DFT results

CuScS2 (space group No. 122), +1.12% shear strain between [001] and [110]
functional: DD-PBE0
computed band gap: 2.02 eV
measured: unstrained CuScS2 (P3m1): band gap 2.05 eV (powder, diffuse reflection spectroscopy)

CuSi2P3 (space group No. 44), at 12 GPa
functional: MS2
computed band gap: 0.00 eV

monoclinic yttrium oxide (space group No. 12), +1.12% shear strain between [100] and [010]
functional: r2SCAN
computed band gap: 4.58 eV
measured: unstrained Y2O3 (Ia-3): band gap 5.6 eV (approximate value)

CdZn2SeTe2 (space group P2), +2.4% uniaxial strain along [010], other dimensions held
functional: DD-PBE0
computed band gap: 0.59 eV

Ag2CO3 (silver carbonate) (space group No. 11), +0.75% biaxial strain in the (010) plane
functional: Hartree-Fock
computed band gap: 10.26 eV
measured: unstrained Ag2CO3 (monoclinic, P21/m): band gap 2.5 eV

Ir (space group R-3m)
functional: MS0
computed band gap: 0.00 eV
measured: Ir (fcc, Fm-3m): band gap 0 eV (a metal, no gap)

ordered Sc0.2Ga0.4Al0.4N (space group No. 160)
functional: HSE06
computed band gap: 3.79 eV

TiPtS2Se2 (space group No. 164)
functional: HISS
remark: doubtful
computed band gap: 0.46 eV

RbGeSbBr6 (space group No. 149), +1% uniaxial strain along [0001]
functional: HSE06
computed band gap: 3.43 eV

β-yttrium disilicate (space group No. 12)
functional: HSE06
computed band gap: 6.59 eV

ZnSnAs2 (space group R3m)
functional: HSE12s
computed band gap: 0.00 eV
measured: ZnSnAs2 (I-42d): band gap 0.65 eV

CdZn2Se2Te (space group No. 36)
functional: HSE06
computed band gap: 2.00 eV

Ta4ON (space group No. 119), on the lattice of Ta4CN
functional: r2SCAN
computed band gap: 0.00 eV

PbBiVO5 (space group No. 2), -1.5% uniaxial strain along [001]
functional: r²SCAN+SOC
computed band gap: 2.93 eV

HfTi2Se6 (space group No. 148)
functional: r²SCAN+D3(BJ)-ATM
computed band gap: 0.00 eV

ordered Cs0.5K0.5AgO2 (space group No. 5), -3% biaxial strain in the (001) plane, other dimensions held
functional: r²SCAN+D3(BJ)
computed band gap: 1.54 eV

TiTa2Mn3 (space group P4/mmm)
functional: optB88-vdW
computed band gap: 0.00 eV

Cu2CdSnS2Se2 (space group No. 42)
functional: HSE06
computed band gap: 0.93 eV

CGe2Si5 (space group No. 121)
functional: TASK
computed band gap: 0.59 eV

Ba2Sr2AsSbBr2 (space group P2/m)
functional: DD-RSH-CAM
computed band gap: 1.99 eV

CdY2Ag (space group P4/mmm), -1.2% biaxial strain in the (001) plane
functional: r2SCAN
computed band gap: 0.00 eV

LaY2TiO (space group No. 123), on the lattice of LaY2ZrO
functional: HSE06
computed band gap: 0.00 eV

La4Ni2Zn2BC (space group No. 139)
functional: HSEsol+SOC
computed band gap: 0.00 eV

Pt2CuAg5 (space group No. 139)
functional: HSE06
computed band gap: 0.00 eV